Computed values

[r2SCAN] Ir2Co3PtAl2 in Pmmm, +0.5% biaxial strain in the (001) plane: average volume per atom = 13.2 Å3/atom
[r2SCAN+D3(BJ)-ATM] calcium pyroniobate (Ca2Nb2O7) in P2_1: average volume per atom = 12.6 Å3/atom [measured: volume = 12.75 Å³/atom (diffraction)]
[PBEsol] Ag2Nb in Immm: average volume per atom = 16.7 Å3/atom
[PET-OMat-S (machine-learned potential)] monoclinic barium bismuth oxide in C2/m: average volume per atom = 17.2 Å3/atom [measured: volume = 16.42 Å³/atom (diffraction)]
[SevenNet-0 (machine-learned potential)] cobalt distannide (CoSn2) in I4/mcm, +3% uniaxial strain along [100]: average volume per atom = 18.7 Å3/atom [measured: unstrained CoSn2 (I4/mcm): volume = 18.42 Å³/atom (diffraction)]
[HSE06] silver antimony ditelluride (AgSbTe2) in Amm2: average volume per atom = 27.9 Å3/atom [measured: AgSbTe2 (P4/mmm): volume = 27.91 Å³/atom (293 K, diffraction)]
[TM] CuPd5 in P4/mmm: average volume per atom = 14.2 Å3/atom
[CHGNet 0.3.0 (machine-learned potential)] D03 AlCu3, +0.5% uniaxial strain along [111]: average volume per atom = 12.4 Å3/atom
[HSE06] Ba2SrSn2O7 in I4/mmm, at 10 GPa: average volume per atom = 14.1 Å3/atom
[SevenNet-0 (machine-learned potential)] Al6Cu3Mo in P3m1: average volume per atom = 15.4 Å3/atom
[rVV10] V2Se3 in C2/m, -1.6% uniaxial strain along [010]: average volume per atom = 20.0 Å3/atom
[r2SCAN] delta-tantalum(III) nitride, at 7.5 GPa: average volume per atom = 10.4 Å3/atom [measured: TaN (P6/mmm) at ambient pressure: volume = 11.31 Å³/atom (diffraction)]